Calculations on RbBiO3 (rubidium bismuth oxide) (space group R-3) with r2SCAN yield a volume per atom of 18.4 A^3/atom.
Calculations on tetragonal neodymium vanadate with r2SCAN yield a volume per atom of 14.5 A^3/atom. Experimentally, NdVO4 (I41/amd) has a volume of 14.39 Å³/atom (diffraction).
With r2SCAN, we obtain for ScBO3 (scandium borate) (space group C2/c) a volume per atom of 9.5 A^3/atom. When ScBO3 (R-3c) is measured, the volume is 9.93 Å³/atom (diffraction).
With r²SCAN+rVV10, we obtain for Ca4Bi3 intermetallic (space group I-43d) a volume per atom of 31.5 A^3/atom.
With r2SCAN, we obtain for Li8Ta7VO24 (lithium tantalum vanadium oxide) (space group P1) a volume per atom of 10.1 A^3/atom.
With r2SCAN, we obtain for Hf4BN3 (space group Pm-3m) a volume per atom of 12.1 A^3/atom.
With HSE06, we obtain for Ba6BiP3 (space group P21/m) a volume per atom of 40.7 A^3/atom.
With r²SCAN+U, we obtain for Ca8HoCr7F40 (calcium holmium chromium fluoride) (space group P-1) a volume per atom of 14.5 A^3/atom.
With r²SCAN+rVV10, we obtain for beta-silver aluminum oxide a volume per atom of 12.6 A^3/atom. Measurements on it find a volume of 12.73 Å³/atom (diffraction).
Calculations on Ca5Ge3O11 (space group C2/m) with HSE06 yield a volume per atom of 13.8 A^3/atom. As measured, Ca5Ge3O11 (P-1) has a volume of 13.60 Å³/atom (diffraction).
Calculations on Mg2TeI2 (space group R-3m) with r²SCAN+rVV10 yield a volume per atom of 31.0 A^3/atom.
With r²SCAN+rVV10, we obtain for CaLaMgTaO6 (space group P2_1) (nonmagnetic calculation) a volume per atom of 12.2 A^3/atom.
With r2SCAN, we obtain for MgMoO4 (space group P-1) a volume per atom of 10.9 A^3/atom. In experiments on MgMoO4 (C2/m), the volume is 13.23 Å³/atom (293 K, diffraction).
Calculations on La2TlIn intermetallic (space group P4/mmm) with r2SCAN yield a volume per atom of 31.2 A^3/atom.
With r²SCAN0, we obtain for Ba24CrSi7O40 (space group I-4m2) a volume per atom of 16.6 A^3/atom.
Calculations on mullite-type Bi2Al4O9 with r2SCAN yield a volume per atom of 11.9 A^3/atom. Experiment gives it a volume of 11.90 Å³/atom (diffraction).
Calculations on Pm4HgSe3 (promethium mercury selenide) (space group I4/mmm) with r²SCAN+rVV10 yield a volume per atom of 26.7 A^3/atom.
Calculations on Ag2GeTeSe2 (space group Imm2) with r²SCAN+rVV10 yield a volume per atom of 27.1 A^3/atom.
With r²SCAN+rVV10, we obtain for 3R-niobium diselenide a volume per atom of 22.5 A^3/atom. When it is measured, the volume is 21.62 Å³/atom (diffraction).
With r2SCAN, we obtain for Ag3BiO3 (space group I41) a volume per atom of 16.0 A^3/atom. When it is measured, the volume is 15.83 Å³/atom (diffraction).
Calculations on SrLuCuS3 (strontium lutetium copper sulfide) (space group Cmcm) with r2SCAN yield a volume per atom of 21.1 A^3/atom. Measurements on it find a volume of 21.15 Å³/atom (298 K, diffraction).
Calculations on Ta3In intermetallic (space group P4/mmm) with r²SCAN+rVV10 yield a volume per atom of 18.5 A^3/atom.
With r2SCAN, we obtain for Mn2VGe (manganese vanadium germanide) (space group F-43m) a volume per atom of 14.3 A^3/atom.
With r2SCAN, we obtain for FePd6 intermetallic (space group R-3m) a volume per atom of 14.8 A^3/atom.
Calculations on YCd2Sn intermetallic (space group P4/mmm) with r2SCAN yield a volume per atom of 23.8 A^3/atom.
With PBEsol, we obtain for Mn2SiS4 (space group Pnma) a volume per atom of 18.3 A^3/atom. Experiment gives it a volume of 20.00 Å³/atom (diffraction).
Calculations on Pt(CH5N)2(C5H6ON3)2·4H2O (space group P-1) with r²SCAN+rVV10 yield a volume per atom of 8.2 A^3/atom.
With r2SCAN, we obtain for AgAu3S2 (silver gold sulfide) (space group R-3m) a volume per atom of 24.1 A^3/atom.
Calculations on Ta3Al3C (tantalum aluminum carbide) (space group Fd-3m) with r2SCAN yield a volume per atom of 14.4 A^3/atom.
With r²SCAN+rVV10, we obtain for NaSi2N3 (space group Cmc21) a volume per atom of 10.5 A^3/atom. In the lab, it shows a volume of 10.59 Å³/atom (293 K, diffraction).
With r2SCAN, we obtain for B6C (space group R-3m) a volume per atom of 7.7 A^3/atom. In experiments on B6C (Cmcm), the volume is 8.21 Å³/atom (diffraction).
With r2SCAN, we obtain for fcc lanthanum a volume per atom of 36.9 A^3/atom. In the lab, La (Fm-3m) shows a volume of 37.13 Å³/atom (diffraction).